Calculated properties

Q: What does GGA-PBEsol give for PbSiGe2 in P-4m2, No. 115 ((001)-plane biaxial strain: +0.5%)?
A: The volume is 26 Å³ per atom.

Task: estimate the PET-OMat-S+D3(BJ) (machine-learned potential) result for CsPt2Te3 in R-3m, No. 166.
Answer: volume 32 Å³ per atom

Q: What does GGA-PBEsol give for Th2BiO2I in P4mm, No. 99?
A: The volume is 22 Å³ per atom.

Task: estimate the SevenNet-0 (machine-learned potential) result for PbTeO3 in P2_1/m, No. 11 (-1% [010] uniaxial strain).
Answer: volume 18 Å³ per atom
In the lab, unstrained PbTeO3 (C2/c) shows a volume of 17.79 Å³/atom (diffraction).

Q: What does r²SCAN give for L12 ScAl3 in Pm-3m (at 4 GPa)?
A: The volume is 16 Å³ per atom.

Task: estimate the r²SCAN result for tetragonal CsO2.
Answer: volume 23 Å³ per atom
In the lab, it shows a volume of 24.55 Å³/atom (diffraction).

Task: estimate the LDA result for half-Heusler TiRuSb.
Answer: volume 18 Å³ per atom

Q: What does rVV10 give for Ta2Si4C5 in R-3m, No. 166?
A: The volume is 12 Å³ per atom.